Computed values

Be₂PtRu (space group #123)
functional: r2SCAN+rVV10
V/N: 10.8 Å³ per atom

InGaS3 (space group R32)
functional: SevenNet-l3i5 (machine-learned potential)
V/N: 20.9 Å³ per atom

B1 strontium monoxide
functional: MACE-MPA-0 (machine-learned potential)
V/N: 17.6 Å³ per atom
experiment: volume 17.19 Å³/atom (298 K, diffraction)

Mg2HfGeO6 (space group R3)
functional: PBE
V/N: 10.9 Å³ per atom

FeCoNi (space group I4mm), +2% biaxial strain in the (100) plane
functional: SevenNet-0 (machine-learned potential)
V/N: 11.2 Å³ per atom

SSeSn (space group #156), -1.2% strain applied along the [11̄00] axis
functional: PET-MAD-S 1.6+D3(BJ) (machine-learned potential)
V/N: 24.3 Å³ per atom

Ho7Co4InGe12 (space group P4/m)
functional: PBE
V/N: 18.7 Å³ per atom
experiment: volume 18.57 Å³/atom (293 K, diffraction)

matlockite-type bismuth(III) oxyiodide
functional: PET-OMat-S+D3(BJ) (machine-learned potential)
V/N: 24.1 Å³ per atom
experiment: volume 24.16 Å³/atom (diffraction)

As₃BiMg₆ (space group #166), -0.75% isotropic strain within the (0001) plane
functional: PBEsol
V/N: 24.7 Å³ per atom

wurtzite boron monophosphide, under an applied pressure of 10 GPa
functional: r2SCAN
V/N: 11.1 Å³ per atom
experiment: BP (F-43m) at ambient pressure: volume 11.68 Å³/atom (diffraction)

Ni6Si2Ge (space group P-6), at 10 GPa
functional: PBEsol
V/N: 10.5 Å³ per atom

HLaS (space group #129)
functional: PBE
V/N: 18.2 Å³ per atom